How well do first-principles methods describe YbCu4Ag (F-43m)?

Band gap: calculated: r²SCAN 0.00 eV | expt.: 0 eV (a metal, no gap)
Debye temperature: calculated: r²SCAN 272 K | expt.: 279 K (calorimetric, relaxation calorimetry); 245 K (polycrystal, calorimetric, relaxation calorimetry)